Computed values

butter of arsenic (space group R3̄, #148), at 4 GPa
functional: G0W0+BSE
lowest direct exciton binding energy: 0.670 eV
spectral position of the lowest-energy bright exciton: 4.703 eV
n(589 nm) with excitonic effects: 2.134

trimanganese silicide (space group P6₃/mmc, #194)
functional: DFT (PBEsol)
remark: not the ground state; without LO-TO splitting
highest phonon wavenumber at q = 0 (without LO–TO splitting): 387 cm^-1

CaNi3O4 (space group Pm-3n)
functional: r2SCAN meta-GGA
volume per atom: 10 A^3/atom

C₂₂H₁₂S₄ (space group P1̄, #2), at 1 GPa
functional: HSE06+D3
calculated direct gap E_g,dir: 2.359 eV

Hg₂MgSe₆Zn₃ (space group Pmm2, #25)
functional: vdW-DF-cx
remark: doubtful: it includes the strain energy of another functional's geometry
ΔH_f: -0.6 eV atom⁻¹

CO2 (space group Pbcn), at 6 GPa
functional: GW (G0W0@HSE06)
calculated direct gap E_g,dir: 10.88 eV

Au₃Pt₄Sn (space group I4/mmm, #139), on the lattice of Pt4Cu3Sn
functional: HSE06 hybrid DFT
N(E) within ~0.2 eV of E_F: 0.240 states/eV per atom

MgPt₃SiZn (space group R3m, #160)
functional: v2-sregTM
remark: doubtful
N(E) within ~0.2 eV of E_F: 0.187 states/eV per atom

body-centered cubic vanadium metal
functional: PET-OMat-S (machine-learned potential)
volume per atom: 13 A^3/atom
experiment: volume 13.72 Å³/atom (diffraction)

AlCo₅NbTi (space group Pmm2, #25)
functional: PBEsol+DMFT
maximum dynamically screened moment of a d shell in the paramagnetic state: 0.309 μ_B
instantaneous d-shell moment (maximum over sites): 1.730 μ_B
quasiparticle mass enhancement: 1.463

FeGeMn (space group Pmmn, #59), at 6 GPa
functional: r2SCAN meta-GGA
lattice parameter a: 3.069 Å
unit-cell parameter b: 3.840 Å
c-axis length: 6.519 Å
calculated density: 7.929 g cm⁻³
mean nearest-neighbor separation: 2.421 Å
smallest first-neighbour distance of manganese: 2.435 Å

C₉H₁₁NO₃ (space group P1, #1)
functional: HSEsol
calculated band gap E_g: 4.6 eV

Mg2Sc2Au (space group I4/mmm)
functional: r2SCAN meta-GGA
volume per atom: 22 A^3/atom

AgCl₃Na₂ (space group P3̄m1, #164)
functional: PET-OMAD-S (machine-learned potential)
remark: without LO-TO splitting
highest phonon wavenumber at q = 0 (without LO–TO splitting): 232 cm^-1

NbIrSi (space group P-62m)
functional: HSE06 hybrid DFT
remark: doubtful: it includes the strain energy of another functional's geometry
ΔH_f: -0.9 eV atom⁻¹

spinel ferrous orthotitanate (space group Fd3̄m, #227)
functional: optB88-vdW
net magnetic moment μ: 1.1 μB per atom
experiment: saturation moment per atom 0.029 μB (ulvöspinel, in a saturating field, approximate; weak net moment of a nominal antiferromagnet)

TiRuIr2 (space group P4/mmm)
functional: HSE06 hybrid DFT
remark: doubtful: it includes the strain energy of another functional's geometry
ΔH_f: -0.7 eV atom⁻¹

NdAlSi2 (space group P-3m1)
functional: PBEsol+SOC
calculated band gap E_g: 0.0 eV

SrSbVO5 (space group P-1), -3% biaxial strain in the (100) plane
functional: HSE06 hybrid DFT
maximum first-shell bond length around vanadium: 1.743 Å
out-of-plane strain normal to (100): 1.452 %

CCrN₂Nb₂ (space group P3̄m1, #164)
functional: DFT-LDA
volume per atom: 10 A^3/atom

Ag₆AlSn₃ (space group Cm, #8)
functional: DFT-LDA
remark: doubtful: it includes the strain energy of another functional's geometry
ΔH_f: 0.0 eV atom⁻¹

2H-copper aluminum dioxide, +1% biaxial strain in the (10-10) plane
functional: AM05
elastic strain energy: 2.854 meV per atom
direction-averaged in-plane stress σ_ip (positive for tension): 4.456 GPa

As₃BiSe₆ (space group P2₁/m, #11), -1.5% biaxial strain in the (001) plane
functional: HSE06 hybrid DFT
calculated direct gap E_g,dir: 1.307 eV

CLu₄O₃ (space group Cmmm, #65)
functional: DFT (PBEsol)
N(E) within ~0.2 eV of E_F: 0.254 states/eV per atom